Simulation summary

Q: What does DFT (r2SCAN) give for UNSe (P4/nmm, tetragonal)?
A: The energy of formation is -1.65 eV per atom.

Q: What does DFT (r2SCAN) give for Ca3MgIn (Cmcm)?
A: The width of hyperbolic range is 0.00 eV and the mean interband ε2 from 800 to 2500 nm is 38.

Task: estimate the DFT (r2SCAN) result for Zn₂NiMgLa (Imm2, orthorhombic).
Answer: resistivity times mean free path along worst axis 12.4 ×10⁻¹⁶ Ω m²

Task: estimate the DFT (r2SCAN) result for NH4RbBr2 (I41/amd).
Answer: nearest neighbours (N–H) 1.02 Å, nearest neighbours (H–Br) 2.62 Å and nearest neighbours (Rb–Br) 3.42 Å

Q: What does DFT (r2SCAN) give for MnAsSe (Pmn2₁, orthorhombic)?
A: The electrons per atom (filled shells, Mn 3d) is 5.4, the band centre from the Fermi level (filled shells, Mn 3d) is -3.66 eV, the electrons per atom (filled shells, As 4s) is 1.8, the band centre from the Fermi level (filled shells, As 4s) is -11.09 eV, the electrons per atom (filled shells, As 4p) is 3.6 and the band centre from the Fermi level (filled shells, As 4p) is -3.50 eV.

Task: estimate the DFT (r2SCAN) result for Pd₃NiTi₃As₄ (Pm, monoclinic).
Answer: states at the Fermi level 0.17 per eV per atom

Q: What does DFT (r2SCAN) give for Al₂ZnAu₇ (I4/mmm, tetragonal)?
A: The states at the Fermi level per eV per atom of its element (Au 5d) is 0.084, the states at the Fermi level per eV per atom of its element (Zn 3d) is 0.004 and the states at the Fermi level per eV per atom of its element (Al 3p) is 0.42.

Task: estimate the r2SCAN+rVV10 result for Sc₂YK₃Se₆ (C2/m, monoclinic).
Answer: energy above hull 7 meV/atom, cohesive energy 4.59 eV/atom and density 4.00 g/cm³

Task: estimate the DFT (r2SCAN) result for Bi₂ZrHf₃As₂ (P3m1, trigonal).
Answer: states at Fermi level with spin-orbit coupling 0.24 per eV per atom

Q: What does DFT (r2SCAN) give for the 237Np Mössbauer spectrum of Cr₂NpGe₂ (Immm, orthorhombic)?
A: The isomer shift against NpAl2 (Np) is 16 mm/s.

Q: What does r2SCAN+rVV10 give for K4I3Cl (Cmmm)?
A: The distance to the next valence band is 0.02 eV.

Q: What does hybrid DFT (HSE06) give for C₁₈H₁₂N₂O₂ (P1̄, triclinic)?
A: The calculated band gap is 1.81 eV.
In the lab, C18H12N2O2 (P-1) shows an optical gap of 2.1 eV (film, UV-Vis absorption onset).